In experiments on Si3N4 (P63/m), the electronic permittivity is 4. DFT (LDA) gives β-Si₃N₄ (P63/m before relaxation) an average electronic part of the relative permittivity of 4.290.